{"compound": "LuPa9", "space_group": "P4/nmm", "method": "DFT (PBEsol)", "net spin moment [μB per atom]": 0.00}
{"compound": "cadmium defect in Al12Ga24N36", "method": "HSE06 with charge correction, and PBE+U band edges corrected to HSE06", "EPL [eV]": 2.83}
{"compound": "Pt3Ag on Pt(111) at 350 °C and 100 Pa", "method": "VASP (RPBE)", "lowest energy of exchange with the subsurface layer [eV]": 0.05, "barrier to reaction between OH and H [eV]": 0.79, "log10(cleaning time/s)": -1.85}
{"compound": "RePt", "space_group": "Pmma", "system": "(001) surface", "method": "DFT (PBE)", "work function Φ [eV]": 5.24}
{"compound": "ZrCl", "space_group": "#166", "method": "vdW-DF-cx", "atomic volume [Å3/atom]": 22.4, "experiment": "volume = 22.37 Å³/atom (diffraction)"}
{"compound": "Ba2PCl", "space_group": "#227", "method": "hybrid DFT (HSE06)", "calculated band gap [eV]": 1.79}
{"compound": "Si: silicon with 1 Al and 1 F added, in charge state +1, structure 7fee18", "method": "DFT (r2SCAN)", "energy referenced to the starting point [eV]": -0.24}
{"compound": "ZrGa2", "space_group": "#65", "method": "DFT (r2SCAN)", "modulus of rigidity [GPa]": 71, "Young's modulus [GPa]": 174}